Benchmark for C10H6Te2 (P-1)

Volume
- calculated, r2SCAN+rVV10: 12.5 Å³/atom
- calculated, rVV10: 12.59 Å³/atom
- calculated, r2SCAN+D3(BJ)-ATM: 12.75 Å³/atom
- calculated, PET-OMAD-S+D3(BJ) (machine-learned potential): 11.63 Å³/atom
- calculated, r2SCAN+D3(BJ): 12.59 Å³/atom
- calculated, HSE06+D3: 13.16 Å³/atom
- calculated, PET-OMat-S+D3(BJ) (machine-learned potential): 12.47 Å³/atom
- experiment: 13.11 Å³/atom (298 K, diffraction)